Formula  Symmetry  System  Method  Result  observed
tetragonal Sr2Ni2GeSi  P4mm  -  PBEsol  electronic density of states near the Fermi level (within about 0.4 eV) 0.722 states/eV per atom  -
monoclinic Y5TiN6  C2/m  oxygen dopant on a nitrogen site (O_N) (site 1 of 2), 1/18 substitution  PBEsol  electronic density of states near the Fermi level (within about 0.4 eV) 0.193 states/eV per atom  -
η-Fe5Si3  -  nickel dopant on an iron site (Ni_Fe) (8-fold site), 1/20 substitution  r²SCAN  electronic density of states near the Fermi level (within about 0.4 eV) 0.669 states/eV per atom; DOS spin polarization near EF -59.05 %; total spin moment ms of the cell 35.63 Bohr magnetons; largest local magnetic moment (spin contribution) 2.291 Bohr magnetons  -
monoclinic Si4C3Ge  Pm  neutral vacancy on the germanium sublattice (V_Ge) (site 2 of 2), 32 atoms/cell  PBEsol  electronic density of states near the Fermi level (within about 0.4 eV) 0.138 states/eV per atom  -
tetragonal Ca2Pd4AgSb3  P-4m2  -  HSE06  electronic density of states near the Fermi level (within about 0.4 eV) 0.364 states/eV per atom  -
cubic Sr2TiGaO6  Fm-3m  neutral vacancy on the strontium sublattice (V_Sr), 30 atoms/cell  HSE06  electronic density of states near the Fermi level (within about 0.4 eV) 0.505 states/eV per atom  -
orthorhombic Sc2IrCrO8  Cmmm  neutral vacancy on the oxygen sublattice (V_O) (next to 1 Cr and 2 Sc), 24 atoms/cell  r²SCAN  electronic density of states near the Fermi level (within about 0.4 eV) 0.340 states/eV per atom; DOS spin polarization near EF -3.12 %; total spin moment ms of the cell 6.096 Bohr magnetons; largest local magnetic moment (spin contribution) 1.772 Bohr magnetons  -
Heusler MnCo2Ge  -  -  LDA  electronic density of states near the Fermi level (within about 0.4 eV) 0.531 states/eV per atom; largest local magnetic moment (spin contribution) 2.909 Bohr magnetons  ordered moment = 3.25 μB (for Mn, XMCD)
tetragonal ZrTi5C6  P4/mmm  neutral vacancy on the zirconium sublattice (V_Zr), 48 atoms/cell  PBEsol  electronic density of states near the Fermi level (within about 0.4 eV) 0.216 states/eV per atom  -
tetragonal NiRh2S4  I41/amd  phosphorus dopant on a sulfur site (P_S), 1/16 substitution  r²SCAN  electronic density of states near the Fermi level (within about 0.4 eV) 0.541 states/eV per atom  -
triclinic TiAlV2C4  P-1  neutral vacancy on the carbon sublattice (v_C) (next to 2 Al, 1 Ti and 3 V), 32 atoms/cell  r²SCAN+rVV10  electronic density of states near the Fermi level (within about 0.4 eV) 0.334 states/eV per atom  -
Pt5S4Se3Te3  P1  -  HSE06+D3(BJ)  electronic density of states near the Fermi level (within about 0.4 eV) 0.156 states/eV per atom  -